Computed values

Cs4H4SSe2Te (Cm); PBEsol (remark: without LO-TO splitting); top zone-centre optical mode: 2517 cm-1
AlCHf2 (R-3m), fixed Hf2GaC cell; HSE06 (remark: without LO-TO splitting); top zone-centre optical mode: 614 cm-1
scheelite GeO4Zr; PBEsol (remark: without LO-TO splitting); top zone-centre optical mode: 764 cm-1 [experiment: highest zone-centre phonon = 802 cm⁻¹ (powder, Raman spectroscopy)]
NOTa (C2/m), +2.4% (100) biaxial strain; PBEsol (remark: without LO-TO splitting); top zone-centre optical mode: 940 cm-1 [experiment: unstrained NOTa (P21/c): highest zone-centre phonon = 835 cm⁻¹ (powder, Raman at ambient conditions)]
Ga3AlPAs3 (R3m), at 4 GPa; HSE06 (remark: without LO-TO splitting); top zone-centre optical mode: 407 cm-1
As4B5In2P3 (R3m); PET-OMAD-S (machine-learned potential) (remark: without LO-TO splitting); top zone-centre optical mode: 758 cm-1
Pt3RuSr8 (Pm-3m); PBEsol (remark: without LO-TO splitting); top zone-centre optical mode: 153 cm-1
CaCdYZn (P4mm); PET-OMat-S (machine-learned potential) (remark: without LO-TO splitting); top zone-centre optical mode: 165 cm-1